Calculated properties

As measured, CoSi (P213) has a formation enthalpy of -24 kcal/mol (FeSi type). With LDA, we obtain for B20 cobalt monosilicide a formation energy per atom of -0.77 eV per atom.

When K2SiO3 (phase not stated) is measured, the formation enthalpy is -372.5 kcal/mol (298 K). Calculations on potassium metasilicate [P2₁/c] with r²SCAN yield a formation energy per atom of -2.53 eV per atom.

In the lab, VPt2 (Immm) shows a formation enthalpy of -111.6 kJ/mol (direct synthesis calorimetry at 1473 K). With LDA, we obtain for MoPt2-type VPt₂ a formation energy per atom of -0.58 eV per atom.

Experiment gives CaZrO3 (Pnma) a formation enthalpy of -1776 kJ/mol (powder, 298.15 K, hydrofluoric acid solution calorimetry). With r2SCAN+D3, we obtain for cubic calcium zirconium oxide a formation energy per atom of -3.43 eV per atom.

Experiment gives WC (P-6m2) a formation enthalpy of -41 kJ/mol (simple hexagonal metal sublattice, 298 K). Calculations on α-tungsten monocarbide with rVV10 yield a formation energy per atom of -0.06 eV per atom.

Calculations on LiEuPSe₄ [Ama2] with r²SCAN yield a formation energy per atom of -1.05 eV per atom.

With PBE+U, we obtain for cesium manganese tribromide [P6₃/mmc] a formation energy per atom of -1.46 eV per atom.

With r2SCAN+rVV10, we obtain for YGG [Ia-3d] a formation energy per atom of -2.88 eV per atom.

Experiment gives SbF3 (Ama2) a formation enthalpy of -217.2 kcal/mol (298 K). Calculations on antimony(III) fluoride [Ama2] with rVV10 yield a formation energy per atom of -2.43 eV per atom.

Experimentally, CoS2 (Pa-3) has a formation enthalpy of -152.1 kJ/mol (cubic, 298 K). Calculations on cattierite (cobalt disulphide) with PBE0 yield a formation energy per atom of -0.50 eV per atom.

Calculations on Pb3Bi2S6 [Cmcm] with BLYP yield a formation energy per atom of -0.47 eV per atom.

With revPBE, we obtain for MnPS3 [C2/m] (remark: it relaxed far from the starting structure) a formation energy per atom of -0.40 eV per atom.

Measurements on P4O10 (R3c) find a formation enthalpy of -3010 kJ/mol (hexagonal, 298 K). With HSE06, we obtain for hexagonal phosphorus(V) oxide a formation energy per atom of -2.03 eV per atom.

In experiments on ZrPd3 (P63/mmc), the formation enthalpy is -338 kJ/mol, or -0.875 eV per atom. Calculations on D024 ZrPd₃ with MS2 yield a formation energy per atom of -0.85 eV per atom.

Calculations on Mn₂Mo₃O₈ [P6₃mc] with vdW-DF-cx yield a formation energy per atom of -1.90 eV per atom.

When CdGeP2 (I-42d) is measured, the formation enthalpy is -97.2 kJ/mol. With RPBE, we obtain for cadmium germanium diphosphide chalcopyrite a formation energy per atom of -0.12 eV per atom.

With r²SCAN, we obtain for HfAu3 [Pmmn] a formation energy per atom of -0.52 eV per atom.

Calculations on K3SmGa3B12S12I [P6322] with LDA yield a formation energy per atom of -0.83 eV per atom.

Calculations on Pb₂NbO₂(SeO₃)₂Cl [P2₁] with r2SCAN+D3 yield a formation energy per atom of -1.59 eV per atom.

With PBEsol, we obtain for Ba₂YGaTe₅ [Cmc2₁] a formation energy per atom of -1.30 eV per atom.

In the lab, AlN (P63mc) shows a formation enthalpy of -80 kcal/mol (291 K). With revPBE+D3, we obtain for aluminium nitride [F-43m] a formation energy per atom of -1.40 eV per atom.

Experimentally, ScAl3 (Pm-3m) has a formation enthalpy of -174 kJ/mol (L12 ordered cubic, 300 K). With r2SCAN+rVV10, we obtain for L12 scandium trialuminide a formation energy per atom of -0.48 eV per atom.

Measurements on Pd2In3 (P-3m1) find a formation enthalpy of -276.1 kJ/mol (powder, 320 K, tin solution calorimetry). Calculations on Pd₂In₃ [P-3m1] with vdW-DF-cx yield a formation energy per atom of -0.47 eV per atom.

Measurements on HgF2 (Fm-3m) find a formation enthalpy of -422.58 kJ/mol (298 K). With MACE-MPA-0 (a learned potential that was trained on PBE), at its own relaxed structure and not DFT's, we obtain for HgF2 [Fm-3m] a formation energy per atom of -1.40 eV per atom.

With r2SCAN, corrected for spin-orbit coupling, we obtain for Hf2SnC MAX phase [P63/mmc] a formation energy per atom of -0.83 eV per atom.

With rev-vdW-DF2, we obtain for CoPt₃ [Pm-3m] a formation energy per atom of -0.05 eV per atom.

In the lab, Ge3N4 (phase not stated) shows a formation enthalpy of -65.3 kJ/mol (298 K). With MS2, we obtain for β-germanium(IV) nitride [P6₃/m] a formation energy per atom of -0.14 eV per atom.

As measured, EuTe (Fm-3m) has a formation enthalpy of -389.9 kJ/mol (rock-salt, 298 K). Calculations on rock salt europium(II) telluride with r2SCAN, corrected for spin-orbit coupling yield a formation energy per atom of -1.96 eV per atom.

With r2SCAN+D3, we obtain for kesterite-type CZGSe a formation energy per atom of -0.42 eV per atom.

With revPBE+D3, we obtain for SrHI₃O₉ [P2₁/c] a formation energy per atom of -0.85 eV per atom.

With B3LYP, we obtain for CsCl-type ScCu a formation energy per atom of -0.32 eV per atom.

In experiments on GaCl3 (C2/m), the formation enthalpy is -525 kJ/mol, or -1.36 eV/atom (298 K, thermochemical tables). With revTPSS, we obtain for GaCl3 [C2/m] a formation energy per atom of -1.13 eV per atom.